Calculated properties

[DFT-PBEsol] barium pyroborate in P-1: V/N = 15.6 Å3/atom
[r2SCAN+U] vanadium(V) oxide in P1, no spin: V/N = 11.8 Å3/atom; vs measured: V2O5 (Pmmn): volume = 12.80 Å³/atom (292 K, diffraction)